DFT results

When Al2SiO5 [#63] is calculated with MACE-MPA-0 (machine-learned potential), the K0 is 222 GPa. Experiment gives Al2SiO5 (phase not stated) a bulk modulus of 156 GPa.
When Zn2MgSSe2 [#156] is calculated with r2SCAN0, the theoretical smallest valence-to-conduction band gap at the same k-point is 2.545 eV.
We ran PET-OMat-S (machine-learned potential) on V2Fe [P-3m1] (remark: without LO-TO splitting) and found that its highest phonon wavenumber at q = 0 (without LO–TO splitting) is 303 1/cm.
When geikielite (TiMgO3) [#148] is calculated with PBEsol+DMFT, the largest screened d-shell local moment in the paramagnetic phase is 0.000 Bohr magnetons and the largest instantaneous d-shell magnetic moment is 1.168 Bohr magnetons.
We ran PET-OMat-S (machine-learned potential) on AuIr3 [#123] and found that its formation energy per atom is 0.18 eV/atom.
We ran r²SCAN on Ta2SnO6 [C2/c] (+1% uniaxial strain along [010]) and found that its volume per atom is 13.0 A^3/atom. Experimentally, unstrained Ta2SnO6 (Cc) has a volume of 12.85 Å³/atom (diffraction).
When AlScAgLiSe4 [#5] is calculated with GGA-PBEsol, the volume per atom is 24.7 A^3/atom.
We ran EAM (force field) on Pd3Co4Fe3 [#156] and found that its volume per atom is 12.6 A^3/atom.